PBE0 gives Mn7SiO12 (I41/acd) a spin moment at the Mn site of 4.27 μ_B. PBE+U gives sanmartinite (zinc tungstate) (remark: the highest polar mode's) a TO phonon frequency at Γ of 822 cm^-1. RPBE predicts that pyrite-type PtSb2 (Pa-3) has a bulk elastic modulus of 97 GPa. r2SCAN+D3 gives Y3Fe5O12 (Ia-3d) a spin moment at the Fe site of 3.83 μ_B. In experiments on Y3Fe5O12 (Ia-3d), the ordered moment is 3.75 μB (garnet, for Fe, octahedral (a) site, polarized neutron diffraction). B3LYP gives potassium ferrite (Pbca) a formation energy per atom of -1.9 eV per atom. Experiment gives KFeO2 (Pbca) a formation enthalpy of -691 kJ/mol, or -1.79 eV/atom (298 K, thermochemical tables). HSE06 hybrid DFT predicts that beta-Bi₂Mo₂O₉ has a formation energy per atom of -1.7 eV per atom. r2SCAN+D4 gives alpha-Sr3(PO4)2 (R-3m) a cell parameter a of 5.373 Å and a lattice constant c of 19.761 Å. In the lab, Sr3(PO4)2 (R-3m) shows a = 5.389, c = 19.79 Å (rhombohedral, hexagonal axes). vdW-DF2 gives rock salt lithium bromide (Fm3̄m) (remark: without LO-TO splitting) a highest optical phonon frequency at Γ of 109 cm^-1. When LiBr (Fm-3m) is measured, the highest zone-centre phonon is 170 cm⁻¹ (film, far-infrared transmission). LAK predicts that lanthanum copper oxyselenide (P4/nmm) (r²SCAN-relaxed geometry) has a computed Eg^dir of 1.99 eV. Experiment gives LaCuOSe (P4/nmm) a band gap of 2.82 eV. B3LYP gives cobalt phosphorus trisulfide (C2/m) (remark: it relaxed far from the starting structure) a formation energy per atom of -0.5 eV per atom. AM05 gives kosmochlor (NaCrSi₂O₆) a V/N of 11 Å³/atom. In experiments on it, the volume is 10.47 Å³/atom (diffraction). LAK predicts that h-holmium manganite has a polycrystalline shear modulus G of 78.6 GPa, a Young's modulus of a randomly oriented polycrystal of 204 GPa, an effective isotropic Poisson ratio of 0.297, an elastic stiffness constant C11 of 233 GPa, an elastic stiffness constant C12 of 112 GPa and an elastic stiffness constant C13 of 128 GPa.